{"compound": "VNb2N3", "space_group": "C2/m", "method": "DFT (PBEsol)", "density of states N(E) averaged over approximately EF ± 0.4 eV [states/eV per atom]": 0.569}
{"compound": "Ti3Ta5C4", "space_group": "P3m1", "method": "DFT (PBE)", "formation energy from the elements [eV atom⁻¹]": -0.55}
{"compound": "HfNbS4", "system": "nanosheet, +2% biaxial strain in its plane", "method": "DFT (PBEsol)", "E_vac − EF [eV]": 5.39}
{"compound": "K2PtC2", "space_group": "P-3m1", "method": "DFT (PBE)", "atomic volume [Å3/atom]": 24.3}
{"compound": "cubic SrTiO3", "system": "on the lattice of CaTiO3", "method": "DFT (PBE)", "calculated band gap [eV]": 1.88, "measured": "unstrained SrTiO3 (Pm-3m): band gap = 3.22 eV"}
{"compound": "BiSb7", "space_group": "R3m", "method": "MACE-MPA-0 (machine-learned potential)", "bulk elastic modulus [GPa]": 35}
{"compound": "CuBiSCl2", "space_group": "Cmcm", "method": "LDA (VWN)", "calculated Eg^dir [eV]": 0.576, "measured": "optical gap = 1.25 eV (at an unstated temperature, by diffuse reflectance, on a polycrystalline sample)"}
{"compound": "GaSe", "system": "nanosheet, -0.8% uniaxial strain along a shortest lattice vector", "method": "HSEsol", "calculated Eg^dir [eV]": 3.178}
{"compound": "Ca2TiSnO6", "space_group": "P4/mmm", "method": "SevenNet-0 (machine-learned potential)", "bulk elastic modulus [GPa]": 162}
{"compound": "SnGe2Si2", "space_group": "R3m", "method": "rSCAN", "density of states N(E) averaged over approximately EF ± 0.2 eV [states/eV per atom]": 0.028}
{"compound": "Mg4Zn3O7", "space_group": "R3m", "system": "+0.5% biaxial strain in the (0001) plane", "method": "DFT (PBE)", "strain-induced change in total energy [meV/atom]": 0.586, "mean in-plane normal stress in the tension-positive convention [GPa]": 1.861}
{"compound": "ScY", "space_group": "R-3m", "system": "on the lattice of CeY", "method": "DFT (PBE)", "average nearest-neighbor distance [Å]": 3.511, "avg. NN distance at the Sc site (12 neighbors) [Å]": 3.521}
{"compound": "Zr4WC5", "space_group": "R-3m", "system": "+2% biaxial strain in the (0001) plane", "method": "vdW-DF-C09", "density of states N(E) averaged over approximately EF ± 0.2 eV [states/eV per atom]": 0.247, "strain-induced change in total energy [meV/atom]": 16.35, "mean in-plane normal stress in the tension-positive convention [GPa]": 10.13}
{"compound": "rock-salt GaN", "method": "DFT (PBE)", "formation energy from the elements [eV atom⁻¹]": 0.02, "measured": "GaN (P63mc): formation enthalpy = -100 kJ/mol"}
{"compound": "Ga4AlP5", "space_group": "Cm", "system": "+1% biaxial strain in the (001) plane", "method": "GFN1-xTB (tight binding)", "strain-induced change in total energy [meV/atom]": 1.701, "mean in-plane normal stress in the tension-positive convention [GPa]": 1.212}
{"compound": "SnGeSe2", "system": "nanosheet, +2% uniaxial strain along a shortest lattice vector", "method": "rev-vdW-DF2", "remark": "doubtful", "ionization energy [eV]": 5.02}